* Al₃LaO₆ (R3, No. 146), lattice fixed to that of InAl₃O₆: PBE B0 232 GPa
* demicheleite-(Br) (bismuth sulfobromide) (Pnma, No. 62): PBE0@PBE computed minimum vertical band gap 3.418 eV; vs observed: BiSBr (Pnma): smallest direct gap 2.03 eV (film, photothermal deflection spectroscopy)